Computed values

Within PBEsol, RuFeV₂ (No. 51) (2 + 2 superlattice) is found to have a volume of 12.3 Å³ per atom.
Within r2SCAN, orthorhombic TiNiSi (Pnma) is found to have a volume of 13.0 Å³ per atom. As measured, it has a volume of 13.19 Å³/atom (diffraction).
Pt₂YB₂C (No. 139) was studied in MACE-MPA-0 (machine-learned potential), where its volume equals 13.1 Å³ per atom.
rutile CoF₂ was studied in PBEsol, where its volume equals 11.3 Å³ per atom. Experiment gives it a volume of 11.69 Å³/atom (diffraction).
BaGe₂ (No. 164) was studied in PBEsol, where its volume equals 27.2 Å³ per atom. In experiments on BaGe2 (I41/amd), the volume is 27.93 Å³/atom (diffraction).
Within PET-OMat-S+D3(BJ) (machine-learned potential), Al₂Rb₂AsP (No. 10) (1 + 1 superlattice) is found to have a volume of 26.0 Å³ per atom.
Within HSE06, Mn3Fe3Co2 (Pmm2) (1 + 1 superlattice) is found to have a volume of 9.8 Å³ per atom.
LaCePt8 (P4/mmm) (1 + 1 superlattice) was studied in r2SCAN, where its volume equals 18.8 Å³ per atom.
Within optB88-vdW, WZrSe₄ (No. 160) (1 + 1 superlattice) is found to have a volume of 23.4 Å³ per atom.
Within PBEsol, AlGaIn₂As₄ (No. 8) is found to have a volume of 25.4 Å³ per atom.
GaAlCo₂Sc (No. 67) (2 + 2 superlattice) was studied in PET-OMat-S (machine-learned potential), where its volume equals 15.3 Å³ per atom.
Within rigid-ion Morse (force field), TiMgO₃ (No. 63) is found to have a volume of 10.1 Å³ per atom. As measured, TiMgO3 (R-3) has a volume of 10.26 Å³/atom (diffraction).
Au8CuAgIn2 (Pmmm) (1 + 1 superlattice) was studied in HSE12s, where its volume equals 17.8 Å³ per atom.
FeCoPt2Ni2 (P-6m2) (1 + 1 superlattice) was studied in EAM (force field), where its volume equals 11.8 Å³ per atom.
Within PBEsol, CoRhMo₂ (No. 59) is found to have a volume of 13.4 Å³ per atom.
Ni₆PtPd (No. 164) (2 + 2 superlattice) was studied in PBEsol, where its volume equals 11.6 Å³ per atom.
Within LDA, Ir₃Cd₃Nb₂ (No. 166) (1 + 1 superlattice) is found to have a volume of 16.1 Å³ per atom.
NiCoMn₂ (No. 65) was studied in PBEsol, where its volume equals 10.3 Å³ per atom.
Within PBEsol, LaYCd6 (P4/mmm) (1 + 1 superlattice) is found to have a volume of 23.0 Å³ per atom.
Within r2SCAN, Sc₃C (No. 166) is found to have a volume of 19.9 Å³ per atom.
SnNiLaN (No. 129) was studied in r2SCAN, where its volume equals 18.2 Å³ per atom.
Within r2SCAN, Mg2Ag3Hg (P-3m1) is found to have a volume of 18.3 Å³ per atom.
Within PBEsol, Pd₃Sc₂Sm (No. 123) is found to have a volume of 18.9 Å³ per atom.
SnSrN₂ (No. 122) was studied in PET-OMat-S (machine-learned potential), where its volume equals 17.6 Å³ per atom.
Within PBEsol, Ir₇Ni₄Co (No. 65) is found to have a volume of 12.6 Å³ per atom.
TaS₂ (No. 166) was studied in r2SCAN+D3(BJ), where its volume equals 19.6 Å³ per atom. In experiments on TaS2 (Fmm2), the volume is 35.06 Å³/atom (diffraction).
Ni₃Sb (No. 221) was studied in PBEsol, where its volume equals 12.5 Å³ per atom. Experimentally, Ni3Sb (Pmmn) has a volume of 13.02 Å³/atom (diffraction).
Within SevenNet-l3i5 (machine-learned potential), RhCoLa₂Sr₂ (No. 38) (1 + 1 superlattice) is found to have a volume of 32.0 Å³ per atom.
Al₄Au₃Sr₂As (No. 115) was studied in r2SCAN, where its volume equals 21.3 Å³ per atom.
ordered Ba₀.₅Sr₀.₅Pb₂ (No. 11) (2 + 2 superlattice) was studied in r2SCAN, where its volume equals 36.5 Å³ per atom.
Within BLYP, Ir₂SiGeP₂ (No. 6) (1 + 1 superlattice) is found to have a volume of 16.9 Å³ per atom.
ZrSeS (No. 10) was studied in r2SCAN+D3(BJ), where its volume equals 24.2 Å³ per atom.